Within SCAN, Sb2O5 in P21/c (+1.6% biaxial strain in the (100) plane) is found to have a theoretical Eg^dir of 0.751 eV. titanium hafnium oxide (TiHfO4) in Cmmm, no. 65 (-1.6% (001) biaxial strain) was studied in SevenNet-l3i5 (machine-learned potential), where its atomic volume equals 11.5 Å³/atom. barium lanthanum iron oxide (Ba2LaFe3O9) in P-3m1, no. 164 (pressurized to 10 GPa) was studied in LDA, where its atomic volume equals 10.7 Å³/atom. Within MACE-MPA-0 (machine-learned potential), titanium cobalt silicide (TiCoSi) in P-62m, no. 189 (-2% [1-100] uniaxial strain) is found to have an atomic volume of 12.9 Å³/atom. Within PET-MAD-S 1.6 (machine-learned potential), cadmium lead phosphide (CdPbP2) in R3m, no. 160 is found to have an atomic volume of 27.2 Å³/atom. Experiment gives InP (F-43m) a band gap of 1.42 eV (zincblende). indium phosphide (InP) was studied in GW (G₀W₀@PBEsol), where its theoretical electronic band gap equals 0.87 eV. When unstrained ZrTiO4 (orthorhombic, Pbcn) is measured, the density is 5.15 g/cm³ (theoretical density from unit cell). Within PBE, zirconium titanium oxide (ZrTiO4) in I-4m2, no. 119 (-1.5% [001] uniaxial strain) is found to have an a-axis length of 3.938 Å, a c-axis lattice parameter of 10.11 Å, a density of 4.302 g/cc, a mean nearest-neighbour (NN) spacing of 1.995 Å, a shortest bond length from Ti to its first coordination sphere of 1.974 Å and a distance from titanium to the furthest atom in its first coordination sphere of 2.001 Å. TlAg2PS4 in I-42m, no. 121 was studied in PBE, where its theoretical Eg^dir equals 1.966 eV. magnesium zinc oxide (MgZnO2) in P3m1, no. 156 was studied in LDA (remark: doubtful: it includes the strain energy of another functional's geometry), where its E_f equals -2.55 eV atom⁻¹. BaMn2P2 in I4/mmm was studied in PBEsol, where its atomic volume equals 17.7 Å³/atom. Within r²SCAN, the Pt-Au compound PtAu in R-3m, no. 166 is found to have an a-axis length of 2.831 Å, a c-axis lattice parameter of 14.12 Å, a density of 19.93 g/cc and a mean nearest-neighbour (NN) spacing of 2.831 Å. Within PET-MAD-S 1.6 (machine-learned potential), tantalum tungsten carbide (Ta2WC3) in C2/m, no. 12 (pressurized to 10 GPa) is found to have an atomic volume of 10.5 Å³/atom. Within LDA, graphite (C) in P63/mmc, no. 194 (+3% (0001) biaxial strain) (remark: doubtful) is found to have a lowest zone-center optical phonon frequency (negative if imaginary) of -60.91 cm⁻¹. lead hafnium titanium oxide (Pb2HfTiO6) in R3m, no. 160 was studied in PBEsol, where its E_f equals -2.53 eV atom⁻¹. Within WC, the Ni-Cu compound NiCu3 in Pm-3m, no. 221 (using the PtCu3 cell parameters) is found to have a magnetic moment per atom of 0.00 μB/atom. trigonal Te in P3121, no. 152 (-0.8% (0001) biaxial strain) was studied in PBE+D3, where its lowest zone-center optical phonon frequency (negative if imaginary) equals 77.04 cm⁻¹.